MACE-MPA-0 (machine-learned potential) gives Fe₂Co₂Al (R3̄m) an incompressibility of 205 GPa.

Experiment gives KNbO3 (Amm2) a bulk modulus of 142 GPa (high-pressure X-ray diffraction). PBEsol predicts that rhombohedral perovskite potassium niobate has an incompressibility of 133 GPa.